compound & symmetry & case & method & remark & result & observed \\
\hline
TiNbGe2Si2 & F222 & -1% uniaxial strain along [010] & PBE & - & N(E) within ~0.2 eV of E$_F$ 0.287 states/eV per atom; energy relative to the unstrained structure 1.310 meV per atom; applied uniaxial stress (σ > 0 for tension) -2.771 GPa & - \\
ordered Ge$_{0.25}$Si$_{0.75}$ & No. 12 & under uniaxial strain of -1.5% in the [100] direction & PBE & - & mean atomic volume 21.1 Å3/atom & - \\
In$_2$SrSbP & No. 186 & - & MACE-MPA-0 (machine-learned potential) & - & mean atomic volume 31.0 Å3/atom & - \\
Sc$_2$InYO$_6$ & No. 155 & - & PBEsol & - & theoretical bandgap energy 2.16 eV & - \\
TiPtMgO$_4$ & No. 74 & under uniaxial strain of +2% in the [001] direction & PBEsol & - & lattice parameter a 5.681 Å; b lattice parameter 5.853 Å; cell parameter along the c axis 10.04 Å; density ρ 6.587 g cm⁻³; average nearest-neighbour interatomic distance 1.989 Å; shortest Mg–neighbor distance in the first coordination shell 2.004 Å & - \\
GeSSe & - & freestanding sheet, ε$_{biax}$ = -1.5% in plane & LAK & doubtful & energy relative to the unstrained structure 5.947 meV per atom & - \\
InB$_7$N$_8$ & No. 35 & 8 GPa & r2SCAN+rVV10 & - & theoretical bandgap energy 2.76 eV & - \\
GaMn$_3$N & No. 221 & - & LDA & - & magnetic moment per atom 0.51 μ_B/atom & - \\
CrNbN2 & R-3m & at 15 GPa & PBEsol & - & lattice parameter a 3.003 Å; cell parameter along the c axis 13.85 Å; density ρ 7.964 g cm⁻³; average nearest-neighbour interatomic distance 2.054 Å; shortest Cr–neighbor distance in the first coordination shell 2.022 Å; first-shell Cr bond distance (max.) 2.022 Å & - \\
SnGe & Pmm2 & -3% uniaxial strain along [010] & PBE & - & N(E) within ~0.2 eV of E$_F$ 0.099 states/eV per atom; energy relative to the unstrained structure 6.656 meV per atom; applied uniaxial stress (σ > 0 for tension) -2.292 GPa & - \\
HfO2 & P42/nmc & - & PET-MAD-S 1.6 (machine-learned potential) & - & mean atomic volume 11.1 Å3/atom & HfO2 (P21/c): volume 11.53 Å³/atom (diffraction) \\
rutile TeO$_2$ & - & - & SevenNet-l3i5 (machine-learned potential) & - & energy per atom referenced to the P41212 structure 215.1 meV per atom & - \\